First-principles data

compound  space group  system  functional  remark  result  observed
InAl4N2P3  R3m  -  evGW0@r²SCAN  -  calculated Eg^dir 0.939 eV  -
CeNiGe  P63/mmc  -  MN12-SX  -  calculated bandgap 0.28 eV  -
antiperovskite SnSr3O  Pm-3m  -  AM05  -  polycrystalline shear modulus in the Voigt-Reuss-Hill approximation 37.75 GPa; modulus of elasticity (Hill average) 89.22 GPa; elastic stiffness coefficient c11 92.09 GPa; elastic stiffness coefficient c12 24.02 GPa; elastic stiffness coefficient c44 40.45 GPa; VRH Poisson's ratio 0.182  -
Cd6S5Se  R3m  under 1 GPa pressure  r²SCAN  -  volume 25.6 Å^3/atom  -
Co6IrCu2Ru6  Cm  -0.8% strain applied along the [001] axis  r²SCAN  not the ground state; doubtful: two programs disagree under PBEsol  net spin moment 1.12 μB/atom  -
Cd3Ru2Y  P6/mmm  under 5 GPa pressure  r²SCAN  -  mean density of states in a window of roughly ±0.2 eV centred on EF 0.915 states/eV per atom  -
ordered Mg0.4Zn0.6S0.4Se0.6  Imm2  +1% (010) biaxial strain  GGA-PBEsol  -  direction-averaged hole mass mh (harmonic mean) 0.420 mₑ; strain energy Es 1.538 meV/atom; average in-plane stress (tensile positive) 1.096 GPa  -
AuRu3Hf8  P4/mmm  -  HSE06  doubtful  elastic stiffness coefficient c12 61.10 GPa  -
La6As2SbBi3  C2/m  -  optB88-vdW  -  mean density of states in a window of roughly ±0.4 eV centred on EF 0.215 states/eV per atom  -
ordered Cd0.5Zn0.5Te  Pna2_1  -  GGA-PBEsol  -  average electron effective mass 0.07 mₑ  -
SnBaO2Br2  P4mm  cell parameters taken from PbSnO2Br2  r²SCAN+rVV10  -  mean NN distance 2.535 Å; average distance from the Ba site to its 4 nearest neighbors 2.647 Å  -
PbZnF6  P-3  -  r²SCAN  -  calculated bandgap 1.30 eV  -
Sr4Ba2N3H3  C2/m  +0.5% (010) biaxial strain  PET-MAD-S 1.6 (machine-learned potential)  -  volume 21.0 Å^3/atom  -
In3MgBa  I-4m2  -  HSEsol  -  calculated bandgap 0.00 eV  -
uranium dibismuthide (UBi2)  Pnma  -  MACE-MPA-0 (machine-learned potential)  -  lowest zone-center optical phonon frequency (negative if imaginary) 36.02 cm⁻¹  -
ZnMnMg  P4/nmm  -  PET-OMat-S (machine-learned potential)  doubtful: it relaxed to a cell whose proportions differ from the given one's by over 8%  E_f 0.02 eV per atom  -
ordered In0.875Ga0.125Sb  P-4m2  -0.8% strain applied along the [110] axis  GGA-PBEsol  -  calculated bandgap 0.00 eV  -
Zn3Pb3S2Te4  P4mm  cell parameters taken from Pb3Cd3S2Te4  GGA-PBEsol  -  calculated bandgap 0.00 eV  -
ZnAgGd2  P4/mmm  -  GGA-PBEsol  -  net spin moment 3.66 μB/atom  -
Pb7Ir2Ca  I4/mmm  -  GGA-PBEsol  -  calculated bandgap 0.00 eV  -
CuCoIrW  F-43m  under 2 GPa pressure  SevenNet-l3i5 (machine-learned potential)  -  volume 13.5 Å^3/atom  -
WMoS3Se  -  sheet  GGA-PBEsol  doubtful  electron affinity χ 4.20 eV  -
Co6USc3Ge2  P3m1  +3% (0001) biaxial strain  GGA-PBEsol  -  mean density of states in a window of roughly ±0.4 eV centred on EF 1.044 states/eV per atom; strain energy Es 20.34 meV/atom; average in-plane stress (tensile positive) 7.470 GPa  -
AlCoRuMo  Pmmm  cell parameters taken from TaRuCoAl  PBEsol+DMFT  -  largest lasting magnetic moment of any d shell in the paramagnetic regime 0.868 μ_B; largest instantaneous d-electron local moment 1.785 μ_B; quasiparticle mass enhancement 2.163  -
In2Sc3GaN6  Pm  -  HSE06  -  density 6.261 g/cm3; mean NN distance 2.215 Å; lattice parameter along the a axis 5.545 Å; unit-cell edge length b 3.192 Å; c-axis length 7.766 Å; β angle of the conventional unit cell 90.42 deg  -
D019 Ir3W  -  -1.6% (11-20) biaxial strain  r²SCAN  -  c-axis length 4.334 Å; density 22.18 g/cm3; mean NN distance 2.680 Å; shortest W nearest-neighbour distance 2.681 Å; maximum first-shell bond length around tungsten 2.793 Å; strain component in the direction normal to (11-20) 1.198 %  unstrained Ir3W (P63/mmc): a = 5.496, c = 4.39 Å (diffraction)
ZrLiCsF6  P312  -1.5% (0001) biaxial strain  HSE06  -  calculated bandgap 9.19 eV  -
ilmenite-type magnesium metagermanate  R-3  -  HSE06+BSE  -  n(589 nm) with excitonic effects 1.899  MgGeO3 (phase not stated): refractive index 1.759 (at 589 nm, greatest principal value)
ordered InP0.5Sb0.5  P-4m2  -  MACE-MPA-0 (machine-learned potential)  -  lowest zone-center optical phonon frequency (negative if imaginary) 33.14 cm⁻¹  -
CaCu2SiSe3Te  Cm  Cm order with 44% unlike pairs  GGA-PBEsol  -  density 4.954 g/cm3; mean NN distance 2.406 Å; lattice parameter along the a axis 10.08 Å; unit-cell edge length b 8.950 Å; c-axis length 8.323 Å; β angle of the conventional unit cell 92.09 deg  -
RuNiIr6  Cmmm  +1.2% (001) biaxial strain  GGA-PBEsol  -  volume 13.8 Å^3/atom  -
MoTiP2  P6_3/mmc  -  r²SCAN  -  E_f -0.98 eV per atom  -